Computed values

formula & space group & case & functional & mean atomic volume [A^3/atom] & experimental value \\
\hline
tetragonal FeAlSi & I4mm & - & DFT-r2SCAN & 12.1 & - \\
monoclinic BaBiBS$_4$ & C2/m & - & r2SCAN+rVV10 & 24.7 & volume = 24.76 Å³/atom (293 K, diffraction) \\
trigonal TiTeSe & P3m1 & - & r2SCAN+rVV10 & 24.9 & - \\
hexagonal V$_3$AlC$_2$ & P6$_3$/mmc & - & DFT-r2SCAN & 10.9 & - \\
tetragonal Sc$_8$ZnIn$_{23}$ & P4/mmm & - & DFT-r2SCAN & 22.3 & - \\
MnVO$_3$-II & - & - & r2SCAN+U & 10.0 & - \\
tetragonal Mg$_2$Zr$_2$Ag & I4/mmm & - & DFT-r2SCAN & 21.1 & - \\
Y2Ir2Ga & C2/c & - & DFT-r2SCAN & 20.3 & - \\
tetragonal Ag$_7$Zn$_{16}$AuB$_8$O$_{32}$ & I-42m & NSP calculation & r2SCANh & 10.3 & - \\
hexagonal Bi2Ge2Te5 & P-3m1 & - & r2SCAN+rVV10 & 31.1 & - \\
wolframite InTaO4 & P2/c & - & DFT-r2SCAN & 12.1 & volume = 11.98 Å³/atom (diffraction) \\
triclinic Li$_6$Cu$_8$ZnMo$_{12}$O$_{48}$ & P1 & - & DFT-r2SCAN & 12.2 & - \\
tetragonal Na$_2$CdSiO$_4$ & I-42m & - & DFT-r2SCAN & 13.5 & - \\
Ag2S3 & Fdd2 & - & DFT-HSE06 & 25.6 & - \\
rhombohedral Ba$_6$Ga$_5$N & R-3c & - & DFT-r2SCAN & 31.5 & - \\
Ni2SbTe & P-6m2 & - & DFT (LDA) & 16.8 & - \\
Heusler Fe$_2$CrAl & - & NSP calculation & r2SCAN+rVV10 & 10.9 & - \\
triclinic Ag$_{16}$Cu$_8$IrO$_4$(PO$_4$)$_7$ & P1 & - & DFT-r2SCAN & 12.8 & - \\
MnP-type PtGe & - & - & r2SCAN+rVV10 & 16.2 & volume = 16.14 Å³/atom (diffraction) \\
tetragonal BaSrO$_2$ & P4/mmm & - & DFT-r2SCAN & 19.4 & - \\
tetragonal Sc$_3$Ga$_2$Ge$_3$ & I4cm & - & DFT-r2SCAN & 18.2 & - \\
zinc-blende AlP & - & - & HSEsol & 20.3 & - \\
tetragonal LiMg$_3$Pt$_4$ & P4/mmm & - & DFT-r2SCAN & 14.9 & - \\
rhombohedral W$_4$Mo & R-3m & - & DFT-r2SCAN & 15.8 & - \\
monoclinic Ni$_4$TiGeO$_8$ & Cm & - & r2SCAN+U & 10.3 & - \\
rhombohedral La$_2$Pd$_6$B & R-3m & - & DFT-r2SCAN & 17.5 & - \\
tetragonal Ti$_5$TaCo$_4$ & P4/mmm & - & DFT-r2SCAN & 14.2 & - \\
monoclinic Al$_4$GeO$_8$ & C2/m & - & DFT-HSE06 & 9.9 & - \\
rhombohedral Zn$_{15}$Ge$_{17}$O$_{48}$ & R3 & NSP calculation & r2SCANh & 9.9 & - \\
hexagonal HfCoGa & P-62m & - & DFT-r2SCAN & 15.1 & - \\
orthorhombic La$_3$CuSi$_2$ & Pnma & - & r2SCAN+rVV10 & 26.0 & - \\
monoclinic Cs$_4$KBi$_4$ & C2/m & - & r2SCAN+rVV10 & 49.6 & - \\